When HfTa4As4 [#87] is calculated with DFT (r2SCAN), the shear elastic modulus is 69 GPa and the modulus of elasticity is 176 GPa.
We ran DFT (r2SCAN) on ScMgNi [Cmcm] and found that its shear elastic modulus is 29 GPa and its modulus of elasticity is 76 GPa.
We ran DFT (r2SCAN) on KRuIrSb2 [#129] and found that its shear elastic modulus is 21 GPa and its modulus of elasticity is 54 GPa.
We ran DFT (r2SCAN) on Zr3CP [#63] and found that its shear elastic modulus is 104 GPa and its modulus of elasticity is 259 GPa.
We ran r²SCAN+rVV10 on Si4BiAs5 [#8] and found that its shear elastic modulus is 20 GPa and its modulus of elasticity is 50 GPa.
When Li2ReAl [#129] is calculated with DFT (r2SCAN), the shear elastic modulus is 36 GPa and the modulus of elasticity is 86 GPa.
In experiments on Li2Si2O5 (Ccc2), the Young's modulus is 122 GPa (polycrystal, 295 K, ultrasonic resonance). In experiments on Li2Si2O5 (amorphous), the shear modulus is 30 GPa. We ran DFT (r2SCAN) on Li2Si2O5 [#37] and found that its shear elastic modulus is 52 GPa and its modulus of elasticity is 130 GPa.
We ran DFT (r2SCAN) on LuOs3B2 [#191] and found that its shear elastic modulus is 137.9 GPa and its modulus of elasticity is 355 GPa.
When CoO(OH) [#36] (spin-unpolarized) is calculated with r²SCAN+U, the shear elastic modulus is 71.7 GPa and the modulus of elasticity is 179 GPa.
We ran r²SCAN+rVV10 on GeOF2 [#36] and found that its shear elastic modulus is 39 GPa and its modulus of elasticity is 97 GPa.
When NaLi2WO3F3 [#11] is calculated with r²SCAN+rVV10, the shear elastic modulus is 32 GPa and the modulus of elasticity is 80 GPa.
We ran DFT (r2SCAN) on Rb2KAlF6 [#225] and found that its shear elastic modulus is 22 GPa and its modulus of elasticity is 56 GPa.